First-principles data

Q: What does DFT (LDA) give for Rh<sub>2</sub>CoAl<sub>3</sub> [P4/mmm, tetragonal]?
A: The magnetic moment is 0.00 μB per atom.

Task: estimate the DFT (PBEsol) result for La<sub>2</sub>MnZnAs<sub>2</sub>S<sub>2</sub> [P-4m2, tetragonal] (+1% equibiaxial strain in (100), other strain components zero).
Answer: magnetic moment 0.00 μB per atom

Task: estimate the MS1 result for TiRhCoPb [R3m].
Answer: magnetic moment 0.00 μB per atom

Task: estimate the WC result for CoNiSn [F-43m] (remark: not the ground state).
Answer: magnetic moment 0.52 μB per atom

Q: What does hybrid DFT (HSE06) give for NbCo<sub>2</sub> [P6<sub>3</sub>/mmc, hexagonal] (uniaxial [0001] strain of -1.5%, laterally clamped)?
A: The magnetic moment is 1.58 μB per atom.

Q: What does PBE+U give for Li<sub>2</sub>MnAs<sub>2</sub>O<sub>7</sub> [C2/c, monoclinic]?
A: The magnetic moment is 0.00 μB per atom.

Task: estimate the DFT (PBEsol) result for FeIr<sub>2</sub>Al<sub>4</sub> [I4/mmm, tetragonal] (constrained to the FeCo<sub>2</sub>Al<sub>4</sub> lattice).
Answer: magnetic moment 0.00 μB per atom

Q: What does PBEsol+SOC give for MnSe (manganese monoselenide) [P6<sub>3</sub>/mmc, hexagonal] (parallel spins)?
A: The magnetic moment is 1.91 μB per atom.

Q: What does DFT (r2SCAN) give for Ti<sub>2</sub>NbMoSe<sub>8</sub> [Cm, monoclinic]?
A: The magnetic moment is 0.09 μB per atom.

Task: estimate the optB86b-vdW result for Mn<sub>2</sub>FeCoC<sub>4</sub> [I-4, tetragonal].
Answer: magnetic moment 0.12 μB per atom

Q: What does DD-RSH-CAM give for TlNiScF<sub>6</sub> [P312, trigonal]?
A: The magnetic moment is 0.22 μB per atom.

Q: What does DFT (r2SCAN) give for Co<sub>3</sub>Pt [I4/mmm, tetragonal] (uniaxial strain ε = -1.5% along [001])?
A: The magnetic moment is 1.52 μB per atom.

Q: What does HSE03 give for Co<sub>2</sub>Ag<sub>2</sub>Ru [I4mm, tetragonal]?
A: The magnetic moment is 1.14 μB per atom.

Q: What does SCAN give for cubic PbVO3 [Pm-3m]?
A: The magnetic moment is 0.20 μB per atom.

Q: What does r²SCAN+rVV10 give for Cr<sub>2</sub>Se<sub>2</sub>ClI [Pmm2, orthorhombic] (+3% biaxial strain parallel to (001))?
A: The magnetic moment is 1.00 μB per atom.

Task: estimate the DFT (r2SCAN) result for GdO<sub>2</sub> [Fm-3m, cubic].
Answer: magnetic moment 2.00 μB per atom

Task: estimate the hybrid DFT (HSE06) result for Sc<sub>4</sub>ZrFe<sub>5</sub> [P4/mmm, tetragonal] (at p = 6 GPa) (remark: doubtful).
Answer: magnetic moment 1.17 μB per atom

Task: estimate the r²SCAN-L result for TaNi<sub>7</sub> [Fm-3m, cubic] (uniaxial [110] strain of +3%, laterally clamped) (remark: doubtful).
Answer: magnetic moment 0.25 μB per atom

Q: What does DFT (r2SCAN) give for Sr<sub>2</sub>MnZnO<sub>2</sub>SeS [P3m1, trigonal]?
A: The magnetic moment is 0.62 μB per atom.

Q: What does hybrid DFT (HSE06) give for Mn<sub>2</sub>Co<sub>3</sub>Au<sub>3</sub> [Pmmm, orthorhombic] (remark: doubtful: it relaxed to a cell whose proportions differ from the given one's by over 8%)?
A: The magnetic moment is 1.83 μB per atom.

Task: estimate the hybrid DFT (HSE06) result for Pt<sub>2</sub>NiCo<sub>3</sub> [C2/m, monoclinic].
Answer: magnetic moment 1.29 μB per atom

Q: What does WC give for TaMnIrNi [Pmmm]?
A: The magnetic moment is 0.44 μB per atom.

Q: What does PBEsol+SOC give for CoNi [Pmma]?
A: The magnetic moment is 1.18 μB per atom.
Experimentally, CoNi (alloy, Fm-3m) has a saturation moment per atom of 1.235 μB (magnetic induction).

Task: estimate the hybrid DFT (HSE06) result for NaMnO<sub>2</sub> (sodium manganese(III) oxide) [P-1, triclinic] (constrained to the AgMnO<sub>2</sub> lattice).
Answer: magnetic moment 0.00 μB per atom